Simulation summary

r2SCAN+rVV10 gives Ba3As2P (space group No. 189) a cell volume per atom of 34.7 Å^3/atom.

HSE predicts that pseudobrookite CoTi2O5 (temperature: 300) (remark: without scattering by spins) has a maximum directional lattice thermal conductivity κ_lat at room temperature (BTE with HSE06 force constants) of 8.93 W m-1 K-1, an average lattice thermal conductivity without isotope scattering at room temperature from the Boltzmann transport equation using HSE06 of 8.16 W m-1 K-1, a κ_ph(300 K) along a from HSE06 Boltzmann transport calculations of 8.93 W m-1 K-1, a κ_ph,b (300 K, HSE06 BTE) of 7.83 W m-1 K-1 and a HSE06 lattice thermal conductivity κ_lat in the c direction at room temperature from the phonon Boltzmann equation of 7.68 W m-1 K-1. Experiment gives it a thermal conductivity of 3.045 W/(m K) (polycrystal, 295 K, transient plane source).

r2SCAN0 gives Al4B6O15 (space group No. 146) a static ε_r of 5.2.

r2SCAN+rVV10 predicts that GeO2 (space group Pa-3) has a cell volume per atom of 8.6 Å^3/atom. In the lab, GeO2 (P42/mnm) shows a volume of 9.26 Å³/atom (diffraction).

Boltzmann equation in r2SCAN predicts that La2GeP (space group No. 63) (remark: without scattering by electrons; metallic, and in good metals electrons carry most of the heat; the lattice part leaves out scattering by electrons, so may be too high) has a ratio of κ_L in the most conductive direction to that in the least conductive at room temperature (Boltzmann transport, r²SCAN) of 2.85, a lowest principal lattice thermal conductivity at room temperature from the phonon Boltzmann equation with r2SCAN force constants of 2.37 W m-1 K-1 and a κ_l,avg at room temperature (r²SCAN) of 4.69 W m-1 K-1.

HSE gives ZnScGaO4 (space group No. 95) a theoretical band gap of 5.09 eV.

HSE predicts that Na2Ba3(CN2)4 (space group No. 14) has a theoretical band gap of 4.56 eV.

r2SCAN+rVV10 gives α-Si3N4 (space group P31c) a modulus of rigidity (G) of 144 GPa and an E of 360 GPa. Measurements on it find a Young's modulus of 310 GPa (α, ceramic). Measurements on Si3N4 (β, P63/m) find a shear modulus of 120 GPa (ceramic, sintered with 2 wt% Al2O3 and 6 wt% Y2O3, over 99.5% dense).